[r²SCAN] Fe4O5 (space group Cmcm, #63): isotropic modulus of rigidity = 76.9 GPa, aggregate Young's modulus = 205 GPa, isotropic Poisson ratio ν = 0.332, second-order elastic constant C11 = 346 GPa, second-order elastic constant C12 = 149 GPa, second-order elastic constant C13 = 130 GPa
[r²SCAN+rVV10] perovskite RbCoF3: a = 4.089 angstrom; vs expt.: a = 4.116 Å (perovskite)
[r²SCAN+D4] BaSO4 (space group Pnma, #62): a = 8.872 angstrom, b = 5.428 angstrom, cell parameter along the c axis = 7.147 angstrom; vs expt.: a = 8.879, b = 5.454, c = 7.154 Å (diffraction, on the paper's own axes)
[r²SCAN0] V6O13 (space group C2/m, #12): isotropic modulus of rigidity = 79.5 GPa, aggregate Young's modulus = 209 GPa, isotropic Poisson ratio ν = 0.314, second-order elastic constant C11 = 326 GPa, second-order elastic constant C12 = 145 GPa, second-order elastic constant C13 = 95.8 GPa
[RPBE] hcp Dy: mean atomic volume = 33 Å3/atom; vs expt.: volume 31.52 Å³/atom (diffraction)
[rVV10] monticellite (CaMgSiO4) (space group Pnma, #62): mean atomic volume = 12 Å3/atom; vs expt.: volume 12.24 Å³/atom (diffraction)
[BLYP] Mn7SiO12 (space group I41/acd, #142): K0 = 158 GPa
[r²SCANh] KV2O4(IO3)3 (space group Ima2, #46): calculated minimum direct band gap = 2.64 eV